At the DFT-LDA level, SnZnSc₂N₄ in Pm shows a calculated smallest direct gap of 1.034 eV.

According to DD-r2SCANH, AuAlS2 in C2/c (-0.75% biaxial strain in the (001) plane) has a calculated smallest direct gap of 2.316 eV.

According to HSE06 hybrid DFT, magnesium molybdate in Cmcm has a calculated smallest direct gap of 5.494 eV. When MgMoO4 (C2/m) is measured, the optical gap is 4.97 eV (the energy at which the edge's Urbach tails converge, from 100 to 500 K, by optical absorption, on a single crystal).

According to HSE06+D3(BJ), Pt₂TiSe₅Te in Cm has a calculated smallest direct gap of 0.390 eV.

At the HSE06 hybrid DFT level, AlAcF₆ in R-3m (at p = 8 GPa) shows a calculated smallest direct gap of 10.35 eV.

At the r2SCAN+D3(BJ) level, ordered Cs₀.₂₅K₀.₇₅H in I4/mmm shows a calculated smallest direct gap of 2.914 eV.

According to WC, PtBaTeO₆ in P312 has a calculated smallest direct gap of 2.121 eV.

At the DD-r2SCANH level, AlInTe₃ in Cc shows a calculated smallest direct gap of 2.088 eV.

At the DD-PBE0 level, ordered CsK₁.₅Na₀.₅H₂F in C2 (+1.5% biaxial (001) strain at constant perpendicular cell length) shows a calculated smallest direct gap of 6.162 eV.

At the WC level, InFrTe₂ in P6₃/mmc (in the unit cell of FrLuTe₂) shows a calculated smallest direct gap of 0.435 eV.

At the HSE06 hybrid DFT level, HgCd₂SSe₂ in P3m1 shows a calculated smallest direct gap of 0.865 eV and a hole mass (harmonic mean over directions) of 0.201 m_e.

At the DFT-LDA level, Ca4AsSbO in I4mm (-0.8% biaxial strain in the (100) plane) shows a calculated smallest direct gap of 1.065 eV.

According to sX-LDA, PtZrHfSe₆ in P3m1 (biaxial ε_∥ = -1%, (0001) plane) (remark: doubtful: the gap is so narrow that the bands may be crossed or inverted) has a calculated smallest direct gap of 1.135 eV.

According to r2SCAN+SOC, PbSn₂Si₅ in P-42m has a calculated smallest direct gap of 0.165 eV.

According to CAM-B3LYP, AlCdSbSe in R3m (biaxial ε_∥ = -1%, (0001) plane) has a calculated smallest direct gap of 3.667 eV, an energy relative to the unstrained cell of 2.096 meV/atom and a mean in-plane stress, positive in tension of -1.174 GPa.

According to B3PW91, ordered AlAs₀.₄Sb₀.₆ in Imm2 has a calculated smallest direct gap of 1.860 eV.

According to r2SCAN+D3(BJ), Cd₂MgS₂Se in I-4m2 has a calculated smallest direct gap of 1.932 eV.

At the evGW0@r2SCAN level, Ga8NP7 in P-4m2 shows a calculated smallest direct gap of 1.381 eV.

According to r2SCANh, RuNbP in F-43m has a calculated smallest direct gap of 2.469 eV.

At the r2SCAN meta-GGA level, ordered In₀.₇₅Ga₀.₂₅P₀.₂₅As₀.₇₅ in Amm2 (remark: doubtful: the gap is so narrow that the bands may be crossed or inverted) shows a calculated smallest direct gap of 0.126 eV.

According to sX-LDA, Sn₂ZrS₃Se₃ in P3m1 (+1.5% strain along [11-20], no Poisson relaxation) has a calculated smallest direct gap of 1.685 eV, an energy relative to the unstrained cell of 2.105 meV/atom and a uniaxial stress, positive in tension of 1.899 GPa.

At the HSE06 hybrid DFT level, ZnCd₂CaTe₄ in R3m shows a calculated smallest direct gap of 1.619 eV.

At the HSE06 hybrid DFT level, K₂TeBr₄I₂ in C2/m shows a calculated smallest direct gap of 2.689 eV.

According to HSE06 hybrid DFT, ordered In₀.₂Ga₀.₄Al₀.₄P in R3m has a calculated smallest direct gap of 2.198 eV.

At the r2SCAN meta-GGA level, B20 ruthenium monosilicide (biaxial ε_∥ = -1%, (111) plane) shows a calculated smallest direct gap of 0.386 eV. In experiments on unstrained RuSi (P213), the band gap is 0.26 eV (electrical transport).

At the HSE06 hybrid DFT level, BiLaRa₂O₆ in C2/m shows a calculated smallest direct gap of 3.657 eV.

According to HSE06 hybrid DFT, Al₂MgSe₄ in I-42m has a calculated smallest direct gap of 3.167 eV.

At the HSE06 hybrid DFT level, Hf3GeO8 in P-43m shows a calculated smallest direct gap of 6.152 eV.

At the evGW0@PBEsol level, HgZn3S4 in P-43m shows a calculated smallest direct gap of 2.199 eV.

At the HSE06 hybrid DFT level, ZnCd₂SeTe₂ in Imm2 shows a calculated smallest direct gap of 1.472 eV.

At the QSGW level, ilmenite-type zinc metagermanate shows a calculated smallest direct gap of 6.246 eV.

At the HSE06 hybrid DFT level, InHg₂CuSe₄ in I-4 (biaxial ε_∥ = +1%, (001) plane) shows a calculated smallest direct gap of 0.242 eV, an energy relative to the unstrained cell of 1.092 meV/atom and a mean in-plane stress, positive in tension of 0.623 GPa.